DFT results

crystal, space group, case, theory, remark, result, experiment
antiperovskite La3AlC, -, "+3.6% shear, axes [110] and [001]", DFT (LDA), -, density of states within about 0.2 eV of the Fermi level 0.739 states/eV per atom; energy relative to the unstrained cell 3.771 meV/atom; shear stress 1.232 GPa, -
ordered GaTe0.5S0.5, R-3m, -, DFT (r2SCAN), -, lattice constant a 3.940 Å; lattice constant c 19.13 Å; density 5.793 g/cm³; mean distance to the nearest neighbour 2.735 Å; shortest distance from S to its first shell of neighbours 2.690 Å; longest distance from S to its first shell of neighbours 2.690 Å, -
CuZn2ScSe4, I-42m, (001)-plane biaxial strain: -3%, DFT (PBE), -, lattice constant a 5.550 Å; lattice constant c 12.24 Å; density 4.890 g/cm³; mean distance to the nearest neighbour 2.466 Å; shortest distance from Zn to its first shell of neighbours 2.469 Å; longest distance from Zn to its first shell of neighbours 2.469 Å, -
yttrium tantalate, I-4m2, -, MACE-MPA-0+D3(BJ) (machine-learned potential), doubtful: the cell is unstable against strain in DFT, bulk modulus 162 GPa, -
orthorhombic zinc germanium nitride, -, (001)-plane biaxial strain: -3%, DFT (PBEsol), -, energy relative to the unstrained cell 28.23 meV/atom, -
half-Heusler ScNiSb, F-43m, -, DFT (PBE), doubtful: the gap is so narrow that the bands may be inverted, mean electron effective mass 0.82 electron masses, -
ordered GaP0.75As0.25, P-4m2, (001)-plane biaxial strain: -0.8%, SevenNet-l3i5 (machine-learned potential), -, "energy relative to the unstrained cell 0.887 meV/atom; mean in-plane stress, positive in tension -0.831 GPa", -
Mn2AuZn, P4/mmm, -, DFT (PBE), not the ground state, density of states within about 0.2 eV of the Fermi level 0.605 states/eV per atom; mean Fermi velocity 4.403 10⁵ m/s; spin polarisation near the Fermi level -42.76 %; largest spin moment on one atom 3.581 μB, -
WGe2, I4/mmm, -, PBE+D3(BJ), -, formation energy -0.03 eV per atom, -
YC6, P63/mmc, -, DFT (PBEsol), -, lowest optical phonon at the zone centre (negative if imaginary) 92.66 cm⁻¹, -
magnesium germanium nitride, P3m1, -, DFT (PBEsol), -, lowest optical phonon at the zone centre (negative if imaginary) 152.9 cm⁻¹, -
LuNi5, P6/mmm, -, DFT (PBEsol), -, density of states within about 0.2 eV of the Fermi level 1.053 states/eV per atom; spin polarisation near the Fermi level -21.21 %; largest spin moment on one atom 0.321 μB, -
24R-silicon carbide, -, "ε_[1-100] = +2.4%, uniaxial", DFT (PBE), -, mean transverse strain -0.320 %, -
InScZnO4, R3m, -, MACE-MPA-0+D3(BJ) (machine-learned potential), -, formation energy -2.38 eV per atom, -
WS2, P63/mmc, -, SevenNet-l3i5+D3(BJ) (machine-learned potential), -, shear modulus (Hill average) 28.60 GPa; Young's modulus (Hill average) 73.45 GPa; elastic constant C11 205.0 GPa; elastic constant C12 92.07 GPa; elastic constant C13 10.97 GPa; elastic constant C33 43.80 GPa, WS2 (P63/mmc): Young's modulus = 302.4 GPa (monolayer)
Ti3SiO8, C2/m, -, DFT (PBE), -, hole mass (harmonic mean over directions) 2.314 m_e, -
Eu2CrC2, Pnma, -, PBE+U, -, formation energy 0.22 eV per atom, -
manganese(II) iodide, C2/m, "ε_[010] = +2.4%, uniaxial", rev-vdW-DF2, -, longest distance from Mn to its first shell of neighbours 2.899 Å; mean transverse strain -0.632 %, -
HfNiSi2, Pmma, P = 12 GPa, DFT (r2SCAN), -, density of states within about 0.2 eV of the Fermi level 0.393 states/eV per atom, -
franklinite (zinc ferrite), -, -, PBE+U, -, volume 11.1 Å³ per atom, volume = 10.74 Å³/atom (diffraction)
yttrium oxytungstate, Cmce, -, rSCAN, doubtful, hole mass (harmonic mean over directions) 1.562 m_e, -
Co2GeS2Se, P21, (010)-plane biaxial strain: -2.4%, DFT (PBEsol), -, lattice constant a 5.389 Å; lattice constant b 5.570 Å; lattice constant c 5.397 Å; density 6.841 g/cm³; mean distance to the nearest neighbour 2.209 Å; shortest distance from Se to its first shell of neighbours 2.272 Å, -
InAl2BP4, P3m1, -, GFN1-xTB (tight binding), without LO-TO splitting, highest zone-center phonon frequency 642 cm⁻¹, -
Cd2Mg6S5Se3, P3m1, -, DFT (PBEsol), -, mean electron effective mass 0.21 electron masses, -
NiAl7, P-6m2, -, PET-OMat-S (machine-learned potential), -, formation energy -0.08 eV per atom, -
LaIrP, I41md, (110)-plane biaxial strain: -2.25%, DFT (r2SCAN), -, lowest optical phonon at the zone centre (negative if imaginary) 75.68 cm⁻¹, -
MnCoS, F-43m, -, BLYP, -, density of states within about 0.4 eV of the Fermi level 0.653 states/eV per atom; spin polarisation near the Fermi level 95.32 %; largest spin moment on one atom 3.414 μB, -
LaCeBr6, P-6, -, hybrid DFT (HSE06), -, largest spin moment on one atom 0.983 μB, -
Hf2GeSiO8, I-4, (001)-plane biaxial strain: +0.8%, DFT (PBEsol), doubtful, energy relative to the unstrained cell 1.872 meV/atom, -
In2GaTe3, Immm, -, DFT (r2SCAN), -, formation energy -0.33 eV per atom, -
Sn2Ge5Si5, P3m1, -, MACE-MPA-0 (machine-learned potential), -, lowest optical phonon at the zone centre (negative if imaginary) 37.33 cm⁻¹, -
Mg6S2SeTe3, Cm, -, DFT (PBEsol), -, formation energy -1.07 eV per atom, -